Calculated properties

vdW-DF3-opt1 predicts that AuSbTe2 (Cmmm) has a formation enthalpy of 0.0 eV atom⁻¹.
MS-B86bl predicts that Ca2RuBiO6 (C2/m, No. 12) has a N(E) within ~0.2 eV of EF of 0.056 states/eV per atom, a spin polarisation in the vicinity of the Fermi level of 73.97 % and a maximum local spin moment of 1.997 μ_B.
TPSS gives Al3B4N6As (R3m, No. 160) (-0.8% biaxial strain in the (0001) plane) a volume per atom of 9 A^3/atom.
rVV10 gives C2H4O2SSe (Pc, No. 7) (at 1.5 GPa) a calculated smallest direct gap of 2.895 eV.
DFT-HSE06 predicts that Y4RuNi3 (I4/mmm) (+1.5% biaxial strain in the (001) plane) has a calculated bandgap energy of 0.0 eV.
rev-vdW-DF2 gives SnTiBr6 (C2/m, No. 12) a bulk modulus K of 20 GPa.
Experimentally, KTaO3 (Pm-3m) has a volume of 12.69 Å³/atom (298 K, diffraction). DFT (LDA) gives perovskite KTO a volume per atom of 12 A^3/atom.
PET-OMat-S (machine-learned potential) predicts that Mn6NiBi2 (P-62m, No. 189) (remark: not the ground state) has an elastic constant C11 of 38.20 GPa, an elastic constant C12 of 77.13 GPa, an elastic constant C13 of 34.54 GPa, an elastic constant C33 of 57.52 GPa and an elastic constant C44 of 16.03 GPa.